First-principles data

NaYbP2S6 in P-1, no. 2
functional: GGA-PBEsol
volume per atom: 21.7 A^3/atom

cubic BaZrO3 in Pm-3m
functional: r²SCANh
formation energy from the elements: -3.62 eV per atom
lab value: formation enthalpy -1779.4 kJ/mol, or -3.6884 eV/atom

CsCl-type ScRh
functional: vdW-DF-cx
formation energy from the elements: -1.02 eV per atom
lab value: formation enthalpy -0.979 eV/atom

wurtzite cadmium sulphide
functional: PBE+D3
formation energy from the elements: -0.64 eV per atom
lab value: formation enthalpy -162 kJ/mol (α (hexagonal), 298 K)

aluminium oxyhydroxide in Pmn21, no. 31
functional: revPBE, Reuss's bound, as under hydrostatic pressure
bulk modulus K: 126 GPa
lab value: bulk modulus 162.9 GPa (single crystal, Brillouin scattering)

K2EuGeSe5 in P21/c, no. 14
functional: rVV10
formation energy from the elements: -1.04 eV per atom

LiH in Fm-3m
functional: BLYP
static relative permittivity: 17.9
lab value: static permittivity 12.9 (298 K, 7Li isotope)

silicon hexaboride in Pm-3m, no. 221
functional: GGA-PBE
calculated smallest direct band-gap energy Eg,dir: 0.67 eV
lab value: SiB6 (Pnnm): band gap 0.5 eV (approximate)

rock salt magnesium sulphide in Fm-3m, no. 225
functional: vdW-DF-cx
bulk modulus K: 76 GPa
lab value: bulk modulus 78.9 GPa

gamma′-tetrairon nitride
functional: PET-OMATPES (a learned potential that was trained on r²SCAN), at its own relaxed structure and not DFT's
volume per atom: 10.9 A^3/atom
lab value: Fe4N (P-43m): volume 10.89 Å³/atom (diffraction)

antifluorite magnesium silicide, geometry optimized with r2SCAN
functional: AFQMC
remark: in a supercell of 12 atoms, carried to the infinite crystal by the RPA
volume per atom: 21.1 A^3/atom
lab value: volume 21.22 Å³/atom (diffraction)

potassium triniobate in Cmcm, no. 63, geometry optimized with r2SCAN
functional: G₀W₀@r²SCAN, plus r²SCAN's shift by spin-orbit coupling
calculated smallest direct band-gap energy Eg,dir: 4.80 eV

Na2SrGeS4 in R3c, no. 161
functional: r²SCAN
cohesive energy: 3.83 eV per atom

hexagonal CrH in P63/mmc
functional: LAK
lattice parameter a: 2.895 angstrom
unit-cell edge length c: 4.618 angstrom
lab value: a = 2.727 Å (hcp)

zinc blende indium(III) antimonide
functional: BEEF-vdW
calculated band gap: 0.00 eV
lab value: band gap 0.17 eV (ZnS type, 298 K)

samarium niobate in C2/c, no. 15
functional: BLYP
formation energy from the elements: -3.30 eV per atom